Simulation summary

compound	space group	case	measured	method	result
Li₄YSbO₆	C2	-	-	SevenNet-l3i5 (machine-learned potential)	lowest Γ-point phonon frequency excluding acoustic modes (imaginary reported as negative) 56.17 cm-1
bcc In	-	-	In (I4/mmm): volume = 26.02 Å³/atom (diffraction)	DFT (PBE)	volume per atom 28.0 A^3/atom
HfSe₂	-	isolated sheet	-	r2SCAN meta-GGA	EA 4.90 eV
hexagonal-diamond Ge	P6₃/mmc	-	-	PET-MAD-S 1.6 (machine-learned potential)	lowest Γ-point phonon frequency excluding acoustic modes (imaginary reported as negative) 61.02 cm-1